Cs4P2O7 (C2) by DFT-r2SCAN => volume 20.3 Å³ per atom
SrCdHf2O6 (Pmc21) by DFT-r2SCAN => volume 13.0 Å³ per atom
CrSiO2F2 (Cmcm, #63) by r2SCAN+rVV10 => volume 12.6 Å³ per atom
CdPb2Cl6 (Pmc2_1, #26) by r2SCAN+rVV10 => volume 23.5 Å³ per atom
Eu2O2Br (I4/mmm, #139) by DFT-PBE => volume 21.8 Å³ per atom
HgRbCs2F5 (Pmm2, #25) by DFT-r2SCAN => volume 23.2 Å³ per atom
Co2Ta2TiSi3 (Cmcm, #63) by DFT-PBE => volume 13.8 Å³ per atom
Rb3NaPd2H4 (P21/m) by DFT-r2SCAN => volume 21.6 Å³ per atom
VLiCs2S4 (Fddd, #70) by r2SCAN+rVV10 => volume 30.0 Å³ per atom [experimental value: volume = 29.98 Å³/atom (diffraction)]
SrBr (strontium monobromide) (Ibam, #72) by DFT-r2SCAN => volume 36.8 Å³ per atom
brizziite (sodium antimonate) by r2SCAN+rVV10 => volume 12.8 Å³ per atom [experimental value: volume = 12.92 Å³/atom (diffraction)]
AlZnBa (Pmma, #51) by r2SCAN+rVV10 => volume 26.0 Å³ per atom
La(CO3)F (lanthanum fluorocarbonate) (P-62m, #189) by DFT-r2SCAN => volume 12.5 Å³ per atom
MoVC2 (P6_3/mmc, #194) by DFT-r2SCAN => volume 9.6 Å³ per atom
W2SeSI2 (Imm2, #44) by optB86b-vdW => volume 23.5 Å³ per atom
CrIr3 (P63/mmc) by DFT-r2SCAN => volume 13.7 Å³ per atom